First-principles data

Nb2W2Se7Te (Cm, #8) was studied in PBE+D3(BJ), where its volume equals 21.0 Å³ per atom. When PbTe (Fm-3m) is measured, the electron affinity is 4.6 eV (photoemission). Within PBEsol, the (001) surface plane of rock salt PbTe (Fm-3m, #225) (film thickness 12.9 Å) (remark: doubtful: the k-points may have missed a band edge, or a crossing of bands) is found to have an electron affinity of 3.56 eV. Within LDA, the (010) surface plane of CeRhAs (Pnma, #62) (film thickness 8.6 Å) is found to have an electron affinity of 3.91 eV. In substituting for Ta in a sheet of TaS2 (14.3% In) was studied in PBE (remark: doubtful: differences from other cells or methods may come from unequal k-meshes, smearings or other settings), where its work function equals 5.30 eV. Within PET-OMat-S (machine-learned potential), the (001) surface plane of Na4IrO4 (I4/m, #87) (film thickness 4.8 Å) is found to have a surface energy of 0.44 J/m². SnGe5 (Imm2, #44) (biaxially strained by +1.6% in the (100) plane ({110} in cubic notation)) was studied in PBE, where its density of states within about 0.4 eV of the Fermi level equals 0.068 states/eV per atom. In experiments on bulk TaB2 (P6/mmm), the band gap is 0 eV (metallic, no gap). The (11-20) surface plane of AlB2-type TaB2 (P6/mmm, #191) (film thickness 4.6 Å) was studied in rSCAN, where its calculated band gap equals 0.00 eV. Within PBEsol, the (010) surface plane of CdAs (Pbca, #61) (film thickness 7.8 Å) is found to have a surface energy of 0.52 J/m². W2MoS5Se (Cm, #8) was studied in PBE+D3(BJ), where its lattice constant a equals 5.501 Å, its lattice constant b equals 9.529 Å, its lattice constant c equals 6.357 Å, its density equals 7.312 g/cm³, its mean distance to the nearest neighbour equals 2.417 Å and its β of the conventional cell equals 106.7 °. An isolated sheet of InS (P63/mmc, #194) (2-layer slab) was studied in HSE06, where its electron affinity equals 4.30 eV. Within PET-MAD-S 1.6+D3(BJ) (machine-learned potential), an isolated sheet of W2Se3Te (C2/m, #12) (layer number N = 1) is found to have a cleavage energy of 0.43 J/m². AlV2Re (Fm-3m, #225) was studied in PBEsol, where its volume equals 13.6 Å³ per atom.